First-principles data

NiC2N2S2 (P-1) by LDA => maximum local spin moment 1.204 μB; vs lab value: NiC2N2S2 (C2/m): ordered moment = 1.75 μB (for Ni, at 1.5 K, by neutron diffraction, on a powder)
orthorhombic CuGeO3 by r2SCAN+rVV10 (remark: not the ground state) => maximum local spin moment 0.713 μB
ZnCuP2O7 (P1) by HSE => maximum local spin moment 0.797 μB
γ′-Fe3PdN by HSE12 => maximum local spin moment 3.130 μB
Sr2MnTeO6 (I4/m) by PBE0-1/3 (remark: not the ground state) => maximum local spin moment 4.582 μB
VAl2F4 (I4/mmm, no. 139) by LDA+SOC => maximum local spin moment 2.042 μB, magnitude of the largest atomic orbital magnetic moment 0.050 μB
MnZrF6 (R-3, no. 148), keeping the MnVF6 lattice by r2SCAN+rVV10 => maximum local spin moment 4.382 μB
Mn2SnS4 (Cmmm), +2.25% shear strain between [010] and [100] by rev-vdW-DF2+SOC => maximum local spin moment 4.165 μB, magnitude of the largest atomic orbital magnetic moment 0.007 μB
MnPtBr6 (R-3, no. 148) by GGA-PBEsol (remark: doubtful: two programs disagree under PBEsol) => maximum local spin moment 4.111 μB
CrCdAlF6 (P312, no. 149), keeping the CrCdInF6 lattice by LDA (remark: doubtful: it relaxed to a cell whose proportions differ from the given one's by over 8%) => maximum local spin moment 2.967 μB
MgFe2O3 (C2/m, no. 12) by HSE (remark: not the ground state; doubtful) => maximum local spin moment 3.570 μB
MgCdCu2O4 (R3m, no. 160) by LDA+U => maximum local spin moment 0.545 μB